DFT results

Q: What does PBEsol give for Ti4Ag3AuHg8 (I4/mmm)?
A: The mass per unit volume is 12.81 g/cc, the average nearest-neighbor distance is 2.929 angstrom, the lattice parameter a is 8.582 angstrom, the lattice constant c is 8.156 angstrom and the avg. NN distance at the Hg site (12 neighbors) is 2.986 angstrom.

Q: What does PBEsol give for Ti6CoZn (I4/mmm, #139)?
A: The mass per unit volume is 5.630 g/cc, the average nearest-neighbor distance is 2.684 angstrom, the lattice parameter a is 4.116 angstrom, the lattice constant c is 14.33 angstrom and the avg. NN distance at the Zn site (12 neighbors) is 2.729 angstrom.

Task: estimate the PBEsol result for L10 VIr (P4/mmm, #123).
Answer: mass per unit volume 15.01 g/cc, average nearest-neighbor distance 2.647 angstrom, lattice parameter a 2.718 angstrom, lattice constant c 3.640 angstrom and avg. NN distance at the Ir site (12 neighbors) 2.671 angstrom
Measurements on it find a = 2.77, c = 3.651 Å (diffraction).

Q: What does rev-vdW-DF2 give for TaSn3Se6Te2 (P-6m2)?
A: The mass per unit volume is 6.902 g/cc, the average nearest-neighbor distance is 2.815 angstrom, the lattice parameter a is 3.812 angstrom, the lattice constant c is 24.21 angstrom and the avg. NN distance at the Sn site (6 neighbors) is 2.815 angstrom.